DFT results

Within rSCAN, hexagonal NbW$_{3}$S$_{8}$ (P-6m2, hexagonal) (remark: doubtful) is found to have a mean density of states in a window of roughly ±0.4 eV centred on E$_{F}$ of 0.181 states/eV per atom.

wurtzite ZnO (P6$_{3}$mc, hexagonal) (-1.5% uniaxial strain parallel to [11-20]) was studied in Tersoff (force field), where its volume per atom equals 12 Å³/atom. As measured, unstrained ZnO (P63mc) has a volume of 11.90 Å³/atom (293 K, diffraction).

Within SevenNet-l3i5+D3(BJ) (machine-learned potential), wurtzite CdTe (P6$_{3}$mc, hexagonal) (-0.8% equibiaxial strain in (0001)) is found to have a strain energy of 0.897 meV/atom and a direction-averaged in-plane stress σ$_{ip}$ (positive for tension) of -0.520 GPa.

A sheet of HfSSe was studied in WC+SOC, where its theoretical bandgap energy equals 0.5 eV.

Within LAK, Nb (Im-3m) is found to have a mean density of states in a window of roughly ±0.2 eV centred on E$_{F}$ of 1.527 states/eV per atom, a mean magnitude of the group velocity on the Fermi surface of 5.427 10⁵ m/s, a polycrystalline shear modulus in the Voigt-Reuss-Hill approximation of 24.38 GPa, an E$_{Hill}$ of 69.65 GPa, an elastic modulus C$_{11}$ of 221.5 GPa and an elastic modulus C$_{12}$ of 132.4 GPa. Experiment gives it a shear modulus of 37.2 GPa (293 K, isotropic aggregate), a Young's modulus of 103 GPa, a C11 of 246.5 GPa (bcc) and a C12 of 133 GPa (bcc).

Within PBE, rhombohedral Y$_{2}$In$_{3}$Al$_{2}$N$_{7}$ (R3m, rhombohedral) is found to have a theoretical E$_{g}$ (direct) of 1.635 eV.

Within PBEsol, hexagonal TiB$_{2}$ ((11-20) biaxial strain, ε$_{∥}$ = -3%, ε$_{⊥}$ = 0) is found to have a theoretical bandgap energy of 0.0 eV. In the lab, unstrained TiB2 (P6/mmm) shows a band gap of 0 eV (a metal, no gap).

rhombohedral Sc$_{4}$InN$_{5}$ (R-3m, rhombohedral) was studied in PBE, where its theoretical E$_{g}$ (direct) equals 1.419 eV.

Within LDA, rhombohedral GeTe is found to have a volume per atom of 26 Å³/atom. In experiments on GeTe (Fm-3m), the volume is 27.27 Å³/atom (diffraction).

Within PBE+U, rhombohedral Sr$_{3}$Eu$_{2}$Ga$_{9}$ (R-3m, rhombohedral) is found to have an E$_{form}$ of -0.4 eV per atom.

cubic PbZrO$_{3}$ was studied in PBE, where its average distance from each atom to its closest neighbor equals 2.262 Å, its lattice parameter a equals 4.177 Å and its Zr-site bond length averaged over the 6 nearest neighbours equals 2.089 Å. Experiment gives it a = 4.16 Å (cubic perovskite, paraelectric, 523 K).

trigonal Si$_{3}$Ge$_{2}$Sn (P3m1, trigonal) was studied in PW91 (remark: doubtful: it includes the strain energy of another functional's geometry), where its E$_{form}$ equals 0.1 eV per atom.

BaSrZr2O6 (P4/mmm) was studied in r²SCAN+rVV10 (remark: doubtful), where its reciprocal of the direction-averaged inverse hole effective mass equals 1.226 m0.

Within RPBE, tetragonal Pb$_{2}$RuZrO$_{6}$ (I4/m, tetragonal) (in the unit cell of Pb$_{2}$RuTiO$_{6}$) is found to have a magnetization M of 0.2 μB per atom.

Within SevenNet-0 (machine-learned potential), BaCaSn2O6 (P4/mmm) is found to have a volume per atom of 14 Å³/atom.

cubic Ni$_{7}$Pd (Fm-3m, cubic) was studied in r2SCAN, where its elastic modulus C$_{44}$ equals 128.6 GPa, its largest local spin magnetic moment μ$_{spin}$ equals 0.870 Bohr magnetons, its ν (Hill average) equals 0.289, its polycrystalline longitudinal sound velocity equals 5.844 km/s, its polycrystalline transverse sound velocity equals 3.183 km/s and its Debye temperature from elastic wave velocities equals 472.7 K.

Within SCAN, CsRbTeI6 (F-43m) (+4.5% uniaxial strain along [001], other dimensions held) is found to have an average electron effective mass of 0.28 m0.

A sheet of WMoSe4 was studied in HSE06@PBE, where its EA equals 3.3 eV.

monoclinic EuCa$_{9}$Mg$_{5}$As$_{10}$ (Cm, monoclinic) was studied in PBE+U, where its largest local spin magnetic moment μ$_{spin}$ equals 6.740 Bohr magnetons.

Within GFN1-xTB (tight binding), orthorhombic MoW$_{3}$S$_{8}$ (Imm2, orthorhombic) is found to have a reciprocal of the direction-averaged inverse hole effective mass of 0.753 m0.

Within HSE06, rutile (TiO$_{2}$) ((001) biaxial strain, ε$_{∥}$ = +1%, ε$_{⊥}$ = 0) is found to have a theoretical E$_{g}$ (direct) of 3.298 eV. As measured, unstrained TiO2 (rutile, P42/mnm) has a smallest direct gap of 3.2 eV.

orthorhombic NbHfSiGe (Pmmm, orthorhombic) was studied in PBE, where its theoretical bandgap energy equals 0.0 eV.

Within PBE, tetragonal Fe$_{6}$GaSn (P4/mmm, tetragonal) (at 5 GPa) is found to have a mean density of states in a window of roughly ±0.2 eV centred on E$_{F}$ of 0.513 states/eV per atom, a spin polarization ratio near the Fermi energy of -62.97 % and a largest local spin magnetic moment μ$_{spin}$ of 2.332 Bohr magnetons.

Co2Si (I4/mmm) was studied in PBEsol, where its volume per atom equals 10 Å³/atom. In experiments on Co2Si (Pnma), the volume is 10.89 Å³/atom (diffraction).

Within RPBE, monoclinic ZrTiV$_{4}$Si$_{12}$ (P2, monoclinic) is found to have a mean density of states in a window of roughly ±0.4 eV centred on E$_{F}$ of 0.365 states/eV per atom.

cubic Hg$_{3}$Sb$_{2}$ (Pn-3m, cubic) was studied in PBEsol, where its E$_{form}$ equals 0.2 eV per atom.

Within PBEsol, ZnMnTe2 (Pmmm) (+2.25% biaxial strain in the (010) plane, other dimensions held) (remark: doubtful) is found to have a strain energy of 9.038 meV/atom.

rhombohedral Fe$_{2}$Co$_{4}$InSi (R-3m, rhombohedral) was studied in MACE-MPA-0 (machine-learned potential), where its polycrystalline shear modulus in the Voigt-Reuss-Hill approximation equals 80.24 GPa, its E$_{Hill}$ equals 211.2 GPa, its elastic modulus C$_{11}$ equals 343.1 GPa, its elastic modulus C$_{12}$ equals 137.0 GPa, its elastic modulus C$_{13}$ equals 122.6 GPa and its elastic modulus C$_{33}$ equals 281.1 GPa.

CaWO3 (Pm-3m) (at 2 GPa) was studied in PBEsol, where its volume per atom equals 12 Å³/atom.

alpha-NiS (-1% uniaxial strain parallel to [1-100]) was studied in LDA, where its lowest optical-branch frequency at the BZ center (negative for an imaginary mode) equals 104.8 1/cm.

Within PBEsol, an isolated sheet of CrGaS$_{2}$Cl$_{2}$ is found to have a mean in-plane stiffness (2D Young's modulus) of 80.25 N/m and a largest local spin magnetic moment μ$_{spin}$ of 2.675 Bohr magnetons.

rhombohedral Y$_{2}$GaAlO$_{6}$ (R3, rhombohedral) was studied in PBEsol, where its volume per atom equals 11 Å³/atom.